At the r2SCAN level, TiCoAl [I4mm] (-0.5% uniaxial strain along [001]) shows a length of lattice vector a of 2.825 Å, a lattice parameter c of 10.06 Å, a density ρ of 5.532 g/cm3, an average nearest-neighbor distance of 2.489 Å, a minimum first-shell coordination distance d_min of Ti of 2.529 Å and a maximum first-shell Ti–neighbour separation r_max of 3.003 Å. According to HSE06, ZnIn2GeN4 [I-42m, No. 121] has a length of lattice vector a of 4.774 Å, a lattice parameter c of 9.364 Å, a density ρ of 6.592 g/cm3 and an average nearest-neighbor distance of 1.967 Å. According to HSE06, Sr2WO5 [C2/c, No. 15] (-2.4% biaxial strain in the (001) plane) has a length of lattice vector a of 11.11 Å, a unit cell dimension b of 5.564 Å, a lattice parameter c of 7.756 Å, a density ρ of 6.421 g/cm3, an average nearest-neighbor distance of 2.031 Å and a minimum first-shell coordination distance d_min of W of 1.871 Å. At the r2SCAN level, ZnTe [P42/mnm, No. 136] shows a length of lattice vector a of 7.443 Å, a lattice parameter c of 4.344 Å, a density ρ of 5.326 g/cm3, an average nearest-neighbor distance of 2.626 Å and a mean interatomic distance between zinc and its 4 nearest neighbouring atoms of 2.653 Å. In experiments on ZnTe (F-43m), the density is 5.7 g/cm³ (300 K). According to HSE06, CsRbAu2O4 [Amm2] (at 2 GPa) has a length of lattice vector a of 5.989 Å, a unit cell dimension b of 4.589 Å, a lattice parameter c of 12.58 Å, a density ρ of 6.495 g/cm3, an average nearest-neighbor distance of 2.207 Å and a minimum first-shell coordination distance d_min of Cs of 2.869 Å. According to rVV10, AsFCl2 [Cm, No. 8] has a length of lattice vector a of 6.028 Å, a unit cell dimension b of 10.60 Å, a lattice parameter c of 4.195 Å, a density ρ of 2.759 g/cm3, an average nearest-neighbor distance of 2.033 Å and a lattice angle β of the conventional cell of 132.3 degrees. According to PBEsol, HfTa4Mo [P-1] has a length of lattice vector a of 3.239 Å, a unit cell dimension b of 5.402 Å, a lattice parameter c of 6.741 Å, a density ρ of 15.56 g/cm3, an average nearest-neighbor distance of 2.790 Å and a mean interatomic distance between hafnium and its 8 nearest neighbouring atoms of 2.909 Å. According to r2SCAN, scheelite-type SrMoO4 [I41/a, No. 88] has a length of lattice vector a of 5.411 Å, a lattice parameter c of 11.98 Å, a density ρ of 4.686 g/cm3, an average nearest-neighbor distance of 1.909 Å, a minimum first-shell coordination distance d_min of Mo of 1.774 Å and a maximum first-shell Mo–neighbour separation r_max of 1.774 Å. As measured, it has a = 5.4 Å (powder XRD) and a density of 4.662 g/cm³ (298 K). At the r2SCAN level, Sr4SnTe5 [I4/mmm] (+1.5% uniaxial strain along [001]) shows a length of lattice vector a of 4.689 Å, a lattice parameter c of 33.82 Å, a density ρ of 4.944 g/cm3, an average nearest-neighbor distance of 3.312 Å, a minimum first-shell coordination distance d_min of Sn of 3.304 Å and a maximum first-shell Sn–neighbour separation r_max of 3.316 Å. At the r2SCAN level, cubic GeTe shows a length of lattice vector a of 5.975 Å, a density ρ of 6.234 g/cm3, an average nearest-neighbor distance of 2.988 Å and a mean interatomic distance between germanium and its 6 nearest neighbouring atoms of 2.988 Å. Measurements on it find a = 6.01 Å (β, rock-salt, high-temperature phase, stable above 630-700 K) and a density of 6.14 g/cm³ (halite). According to r2SCAN, SrZn3Ga [I4mm, No. 107] has a length of lattice vector a of 4.348 Å, a lattice parameter c of 10.62 Å, a density ρ of 5.848 g/cm3 and an average nearest-neighbor distance of 2.721 Å. According to r2SCAN, Mn2AuC [C2/m, No. 12] has a length of lattice vector a of 5.062 Å, a unit cell dimension b of 2.928 Å, a lattice parameter c of 6.800 Å, a density ρ of 10.86 g/cm3, an average nearest-neighbor distance of 2.196 Å and a mean interatomic distance between manganese and its 3 nearest neighbouring atoms of 2.001 Å. At the r2SCAN level, B7N5P2 [I-4m2] (at 10 GPa) shows a length of lattice vector a of 2.719 Å, a lattice parameter c of 27.10 Å, a density ρ of 3.443 g/cm3, an average nearest-neighbor distance of 1.641 Å, a minimum first-shell coordination distance d_min of N of 1.606 Å and a maximum first-shell N–neighbour separation r_max of 1.610 Å. At the r2SCAN level, ScTiP2 [R-3m] shows a length of lattice vector a of 3.621 Å, a lattice parameter c of 17.92 Å, a density ρ of 3.789 g/cm3, an average nearest-neighbor distance of 2.545 Å, a minimum first-shell coordination distance d_min of Sc of 2.620 Å and a maximum first-shell Sc–neighbour separation r_max of 2.620 Å. At the r2SCAN level, TaCuAl [I4mm, No. 107] shows a length of lattice vector a of 2.872 Å, a lattice parameter c of 10.62 Å, a density ρ of 10.29 g/cm3 and an average nearest-neighbor distance of 2.593 Å. At the r2SCAN level, Ge2N2O [Cc, No. 9] shows a length of lattice vector a of 9.838 Å, a unit cell dimension b of 5.405 Å, a lattice parameter c of 5.899 Å, a density ρ of 4.743 g/cm3, an average nearest-neighbor distance of 1.794 Å and a lattice angle β of the conventional cell of 122.3 degrees.